First-principles data

Within HSE06, BiTeCl [P63mc, No. 186] is found to have a calculated Eg of 1.7 eV. In experiments on BiTeCl (P63mc), the band gap is 0.77 eV (an absorption edge that doping may raise slightly, at 5 K, by infrared transmission, on thin flakes). Within HSE06, ordered Na0.25Li0.75BO2 [P1, No. 1] is found to have a calculated Eg of 6.8 eV.